* F₂GeIK in P2₁/m, monoclinic: DFT-r2SCAN calculated band gap 3.41 eV
* As₃GaSiZn in Cm, monoclinic: DFT-HSE06 calculated band gap 0.95 eV
* InSBr in Pmmn: DFT-HSE06 calculated band gap 2.63 eV
* BaS₂Y in R-3m, rhombohedral: DFT-r2SCAN calculated band gap 0.00 eV
* Ag₃ITe in Cc, monoclinic: DFT-HSE06 calculated band gap 1.34 eV
* MoO₁₂Y₆ in R-3, rhombohedral: DFT-HSE06 calculated band gap 3.65 eV
* As₂CrFeNa in I-4m2, tetragonal: DFT-r2SCAN calculated band gap 0.00 eV
* AuO₂Y in R-3m, rhombohedral: DFT-HSE06 calculated band gap 3.61 eV
* Y2S in R-3m: DFT-r2SCAN calculated band gap 0.00 eV
* Br₄Zr in Cmmm, orthorhombic: DFT-HSE06 calculated band gap 2.26 eV
* KRbTe in P4/nmm, tetragonal: DD-RSH-CAM with spin-orbit coupling calculated band gap 3.49 eV
* Ir₃Sb₂Ta₃Zn in Imm2, orthorhombic: DFT-HSE06 calculated band gap 1.20 eV
* HgCdSiTe4 in P-421m: DFT-r2SCAN calculated band gap 1.38 eV
* BaFO₃V in Pnma, orthorhombic: DFT-HSE06 calculated band gap 4.47 eV
* ThBeC in Cmcm: r²SCAN+rVV10 calculated band gap 0.00 eV
* Li₄MgS₂Se in R-3m, rhombohedral: DFT-HSE06 calculated band gap 4.19 eV
* CdInLiS₂ in P3m1, trigonal: DFT-HSE06 calculated band gap 1.67 eV
* ClGaSe in P3m1, trigonal: HSE06+D3 calculated band gap 3.36 eV
* BrN₄Rb in P4/mmm, tetragonal: DFT-HSE06 calculated band gap 3.86 eV
* ThCuTl in P63mc: DFT-r2SCAN calculated band gap 0.00 eV
* BrCl₂CsSn in P4/mbm, tetragonal: G0W0 with spin-orbit coupling calculated band gap 1.74 eV [lab value: BrCl2CsSn (alloy, Pm-3m): band gap = 2.42 eV (diffuse reflectance)]
* Na2TaNbO6 in R3: DFT-HSE06 calculated band gap 5.90 eV
* ArAs₂ in P6₃/mmc, hexagonal: DD-r²SCANH with spin-orbit coupling calculated band gap 2.58 eV
* Al₃PS₃ in Pmm2, orthorhombic: DFT-HSE06 calculated band gap 2.68 eV
* Li2BaSnSe4 in I-42m: an optimally tuned hybrid with spin-orbit coupling calculated band gap 3.27 eV [lab value: band gap = 2.18 eV (tetragonal)]
* CsO₂Sb in C2/c, monoclinic: DFT-HSE06 calculated band gap 3.46 eV
* TmIrSn in P-62m: DFT-r2SCAN (remark: 4f levels left out) calculated band gap 0.00 eV
* F₇GaPb₂ in Fm-3m, cubic: DFT-HSE06 calculated band gap 1.19 eV
* AgCsO in I4/mmm, tetragonal: G0W0 with spin-orbit coupling calculated band gap 3.11 eV
* BiBr₂F₆Ta in C2, monoclinic: r²SCAN+rVV10 calculated band gap 3.46 eV
* CaCN2 in R-3m: DFT-HSE06 calculated band gap 4.86 eV
* Hg₃In₂Se₆ in Cm, monoclinic: DFT-HSE06 calculated band gap 0.81 eV